First-principles data

We ran DFT (PBEsol) on Pb2ZrTiO6 in Pmm2 (+1% biaxial strain in the (001) plane, other dimensions held) (remark: doubtful) and found that its directionally averaged hole effective mass (harmonic mean) is 0.542 m_e.
We ran DFT (PBEsol) on the magnesium lead oxide MgPbO2 in Amm2, #38 (-1.5% isotropic strain within the (010) plane) and found that its largest O–ligand distance in the first coordination shell is 2.181 Å and its lattice strain Δd/d_0 of the (010) planes is 0.350 %.
We ran MACE-MPA-0 (machine-learned potential) on intermetallic Rh2Ni in P-3m1, #164 and found that its bulk elastic modulus is 249 GPa.
Experimentally, MoTe2 (2H, P63/mmc) at ambient pressure has a band gap of 1.0 eV (bulk, indirect). We ran B3PW91 on 2H-MoTe2 in P63/mmc (at 1 GPa) and found that its computed band gap is 1.53 eV.
In experiments on YZn (Pm-3m), the volume is 22.56 Å³/atom (diffraction). We ran DFT (LDA) on B2 YZn in Pm-3m, #221 and found that its V/N is 20.9 Å3/atom.
We ran DFT (LDA) on AlB5N4P2 in Cm, #8 and found that its E_f is -0.71 eV per atom.
When the strontium manganese zinc fluoride SrMnZnF6 in P-31c, #163 is calculated with DFT (r2SCAN), the max. atomic spin moment m_s is 4.620 Bohr magnetons.
When a nanosheet of gallium sulfide GaS (uniaxial ε = +1.6% along the shortest lattice translation) is calculated with SCAN, the CBM depth below vacuum is 3.63 eV.